First-principles data

| crystal | space group | case | method | remark | result | expt. |
|---|---|---|---|---|---|---|
| A15 Cr3Rh | - | Fe(Rh) center, 1 in 8 | TPSS | doubtful | N(E) within ~0.4 eV of EF 1.064 states/eV per atom; spin polarization P close to the Fermi level 1.11 %; net spin magnetisation per cell 1.175 Bohr magnetons; maximum local spin moment 2.559 Bohr magnetons | - |
| BaPd8P2 | #12 | - | MACE-MPA-0 (machine-learned potential) | - | bulk modulus B 111 GPa | - |
| KBa2TlI6 | R3 | Cs substituting for Ba (site 1 of 2), 1 in 8 | r2SCAN+D4 | - | net spin magnetisation per cell 1 Bohr magnetons; maximum local spin moment 0.234 Bohr magnetons | - |
| LuScO2 | R-3m | (11-20) surface, 6.9 Å film | GGA-PBEsol | - | electron work function 2.63 eV | - |
| Ag3Cu7(101) surface | #123 | 5.6 Å film | HSE | doubtful | N(E) within ~0.2 eV of EF 0.259 states/eV per atom | - |
| Ba3Mg2Al7 | R-3m | Si substituting for Al (6-fold site), 1 in 28 | r²SCAN | - | unit cell dimension a 5.974 Å; lattice constant c 28.68 Å; average distance from the dopant site to its 6 nearest neighbors 2.999 Å; per-atom volume change ΔV/V0 -0.676 % | - |
| TaW2MoN4 | P-6m2 | - | r²SCAN | - | formation energy from the elements -0.56 eV atom⁻¹ | - |
| Ta2IrAl3 | #194 | neutral Ir(Al) center, 36-atom cell, from the pure elements | rev-vdW-DF2 | doubtful: it includes the strain energy of another functional's geometry | formation energy E_f -0.26 eV | - |
| BaO | - | thin (10-10)-oriented layer, about 8 Å thick, with Sr for the outermost Ba | GGA-PBEsol | - | avg. NN distance rNN 2.452 Å; z_max − z_min of the atomic positions 4.791 Å; first-neighbor distance from a substitutional site to the film's host atoms 2.425 Å | - |
| Ru7Rh5 | #156 | - | HSE | doubtful: the cells may be in different spin or electronic states, so their differences needn't come from the stated change | N(E) within ~0.4 eV of EF 0.812 states/eV per atom | - |
| SrPdAgAs2(100) surface | #129 | 8.8 Å film | r2SCAN+D3(BJ)-ATM | - | electron work function 4.04 eV | - |
| CuAlGe | #216 | neutral Cu(Al) center, 24-atom cell, from the pure elements | GGA-PBEsol | - | formation energy E_f 0.52 eV | - |
| α-SnSe | #62 | 2D sheet, 1 layer | HSE | - | conduction band minimum below the vacuum level 3.13 eV | SnSe (orthorhombic (GeS-type, Pnma)): electron affinity = 4.03 eV ((100) face, photoemission plus optical absorption) |
| Co8Ga | #139 | - | HISS | - | calculated energy band gap 0.00 eV | - |
| MgHfZn2 | #225 | Cu(Mg) center, 1 in 8 | r²SCAN | - | N(E) within ~0.4 eV of EF 0.291 states/eV per atom | - |
| AgCu8(10-11) surface | #148 | 3.8 Å film | PET-MAD-S 1.6 (machine-learned potential) | - | surface energy γ 1.87 J m⁻² | - |
| ScAgAl | #190 | - | AM05 | doubtful: it includes the strain energy of another functional's geometry | formation energy from the elements -0.38 eV atom⁻¹ | - |
| FeRhAl2(110) surface | #123 | 6.2 Å film | PBEsol+DMFT | - | largest long-lived d-shell local moment in the paramagnetic state 1.830 Bohr magnetons; largest instantaneous d-shell moment m_inst 2.285 Bohr magnetons | - |
| ordered Sn0.6Si0.4 | #8 | neutral V(Si) center (site 2 of 4), 30-atom cell | HSE | - | N(E) within ~0.4 eV of EF 0.204 states/eV per atom | - |
| TaTiNbW4Cr | #8 | - | GGA-PBEsol | - | N(E) within ~0.4 eV of EF 0.868 states/eV per atom; ΔH_mix relative to TaNb2W4Cr (R-3m) and TaTi2W4Cr (R-3m) -3.038 meV per atom | - |
| HfZrS3Te | #10 | - | r2SCAN+D3(BJ) | - | unit cell dimension a 6.444 Å; b-axis length 3.714 Å; lattice constant c 12.58 Å | - |
| Hf2TiSe3Te3 | #156 | neutral V(Te) center (site 1 of 3), 36-atom cell, from the pure elements | PET-OMat-S (machine-learned potential) | doubtful: it includes the strain energy of another functional's geometry | formation energy E_f 2.46 eV | - |
| FeRh5Pt4(101) surface | #123 | 10.7 Å film | PET-OMat-S (machine-learned potential) | not the ground state | surface energy γ 2.17 J m⁻² | - |
| Li2HgSiSe4 | I-42m | (100) surface, 5.7 Å film | HSE | - | valence band maximum below the vacuum level 5.88 eV | - |